Calculated properties

Within GGA-PBE, an ultrathin sheet of Mn₂PBiS₆ is found to have a theoretical band gap of 0.00 eV. Se₅S (space group P1) (uniaxially strained by -2% along [001]) was studied in r2SCAN+D3(BJ), where its mean transverse strain equals 0.797 %. Within r²SCAN, NbTiO₄ (space group Pca2₁) (remark: doubtful) is found to have a density of states within about 0.4 eV of the Fermi level of 0.393 states/eV per atom and a spin polarisation near the Fermi level of 76.98 %. Within GGA-PBEsol, AlGa₂Sb₃ (space group P3m1) is found to have a theoretical smallest direct gap of 0.229 eV. In experiments on PbF2 (Fm-3m), the band gap is 5.84 eV (298 K, reflectance). β-lead difluoride was studied in BLYP, where its theoretical smallest direct gap equals 4.517 eV. Within GGA-PBEsol, PbSi₂C₃ (space group Imm2) is found to have a theoretical band gap of 0.59 eV. ordered ZnSe₀.₆Te₀.₄ (space group Imm2) (uniaxially strained by +2% along [001]) was studied in r²SCAN, where its mean electron effective mass equals 0.12 electron masses. NbBaAsO₆ (space group P312) was studied in MACE-MPA-0 (machine-learned potential), where its bulk modulus equals 89 GPa. ordered Hf₀.₅Zr₀.₅O₂ (space group P-4m2) (shear strain of +3.6% between the [001] and [110] directions) was studied in HSE06@PBE, where its theoretical band gap equals 6.32 eV. ordered Sn₀.₅Ge₀.₅O₂ (space group Cmmm) (+0.5% isotropic strain within the (001) plane) was studied in GGA-PBEsol (remark: without LO-TO splitting), where its highest zone-center phonon frequency equals 764 cm⁻¹. rhombohedral perovskite potassium niobium oxide (under uniaxial strain of +1% in the [11-20] direction, other dimensions fixed) was studied in HSE06@PBE, where its theoretical band gap equals 4.31 eV. Within GGA-PBEsol, an ultrathin sheet of BiSbTe₃ (biaxial in-plane strain ε = +1%) is found to have an energy relative to the unstrained cell of 1.431 meV/atom and a mean in-plane stress, positive in tension of 0.715 N/m. Within GGA-PBEsol, Ti₃SiO₈ (space group Cmmm) is found to have a density of 4.271 g/cm³, a mean distance to the nearest neighbour of 1.858 Å, a lattice constant a of 6.340 Å, a lattice constant b of 6.361 Å, a lattice constant c of 5.778 Å and a mean distance from the Ti site to its 6 nearest neighbours of 1.951 Å. Measurements on BiBr3 (P21/c) find a density of 5720 kg/m³ (298 K). BiBr₃ (bismuth tribromide) (space group P6₃/m) was studied in r²SCAN, where its density equals 5.095 g/cm³, its mean distance to the nearest neighbour equals 2.915 Å, its lattice constant a equals 9.305 Å, its lattice constant c equals 3.900 Å and its mean distance from the Bi site to its 9 nearest neighbours equals 3.251 Å. HgYCsSe₃ (space group Cmcm) (+1% isotropic strain within the (001) plane) was studied in GGA-PBEsol, where its hole mass (harmonic mean over directions) equals 0.399 m_e, its energy relative to the unstrained cell equals 0.989 meV/atom and its mean in-plane stress, positive in tension equals 0.547 GPa. NiAs-type ferrous sulfide (space group P6₃/mmc) (using the FeSe cell parameters) was studied in PET-OMat-S (machine-learned potential) (remark: without LO-TO splitting), where its highest zone-center phonon frequency equals 225 cm⁻¹. Within GGA-PBEsol, anti-CdCl2-type cesium monoxide (-2.4% isotropic strain within the (0001) plane) is found to have a strain normal to the (0001) plane of 2.472 %. Within PET-OMAD-S+D3(BJ) (machine-learned potential), ordered In₀.₂₅Ga₀.₇₅Se (space group Cm) (uniaxially strained by +1.5% along [100]) is found to have a volume of 24.2 Å³ per atom. Within SevenNet-l3i5 (machine-learned potential), NiTi₂Si₆ (space group Immm) (remark: doubtful: it relaxed to a cell whose proportions differ from the given one's by over 8%) is found to have a bulk modulus of 129 GPa. Within GGA-PBE, a sheet of ZrSn2PtSe8 is found to have an ionization potential of 5.76 eV. Mo₃ZrN₄ (space group P-6m2) (P3m1 chemical order, 6% hetero-pairs) was studied in PET-MAD-S 1.6 (machine-learned potential), where its shear modulus (Hill average) equals 162.8 GPa, its Young's modulus (Hill average) equals 411.2 GPa, its highest zone-centre vibration of the computed cell equals 553.3 cm⁻¹, its energy relative to the P-3m1 order equals 8.960 meV/atom, its Poisson's ratio (Hill average) equals 0.263 and its longitudinal speed of sound in a polycrystal equals 7.700 km/s. TiSb (titanium monoantimonide) (space group P6₃/mmc) was studied in r2SCAN+rVV10 (remark: doubtful: it includes the strain energy of another functional's geometry), where its formation energy equals -0.51 eV per atom. Measurements on TiO2 (Pbca) find a = 5.138 Å (single crystal, 298 K, single-crystal X-ray diffraction, on the paper's own axes). Measurements on unstrained TiO2 (brookite, Pbca) find a density of 4.17 g/cm³ (theoretical density). brookite TiO2 (space group Pbca) (-1.5% uniaxial strain along [010]) was studied in GGA-PBE, where its lattice constant a equals 5.208 Å, its lattice constant b equals 9.125 Å, its lattice constant c equals 5.532 Å, its density equals 4.035 g/cm³, its mean distance to the nearest neighbour equals 1.886 Å and its shortest distance from O to its first shell of neighbours equals 1.865 Å. ordered In₀.₄Ga₀.₂Al₀.₄N (space group Cm) was studied in GGA-PBE, where its density equals 5.487 g/cm³, its mean distance to the nearest neighbour equals 1.969 Å, its lattice constant a equals 17.18 Å, its lattice constant b equals 3.294 Å, its lattice constant c equals 4.706 Å and its β of the conventional cell equals 105.9 °. As measured, Ca (Fm-3m) at ambient pressure has a volume of 43.63 Å³/atom (299 K, diffraction). Within DFT-LDA, fcc calcium (P = 1 GPa) is found to have a volume of 36.0 Å³ per atom. ordered In₀.₇₅Ga₀.₂₅P₀.₅As₀.₅ (space group Cm) (uniaxially strained by +0.5% along [010]) was studied in GGA-PBEsol, where its energy relative to the unstrained cell equals 0.160 meV/atom and its uniaxial stress, positive in tension equals 0.430 GPa. Within GGA-PBEsol, ordered Cd₀.₅Hg₀.₅Te (space group P3m1) (uniaxially strained by +1% along [11-20]) is found to have a lowest optical phonon at the zone centre (negative if imaginary) of 22.37 cm⁻¹. HfSe2 (space group P-3m1) (on the lattice of HfS2) was studied in DFT-LDA, where its density of states within about 0.2 eV of the Fermi level equals 0.144 states/eV per atom. TaTiN2 (space group P4/mmm) was studied in SCAN, where its theoretical band gap equals 0.00 eV. Within r²SCAN, Hf2Mo2CN3 (space group R-3m) is found to have a density of 11.36 g/cm³, a mean distance to the nearest neighbour of 2.207 Å, a lattice constant a of 3.164 Å, a lattice constant c of 30.48 Å and a mean distance from the Mo site to its 6 nearest neighbours of 2.204 Å. Within rev-vdW-DF2, TiPS₃ (space group C2/m) is found to have a volume of 19.0 Å³ per atom. ordered Ba₀.₅Sr₀.₅ZrO₃ (space group P4/mmm) (P = 3 GPa) was studied in PET-OMat-S (machine-learned potential), where its volume equals 14.6 Å³ per atom.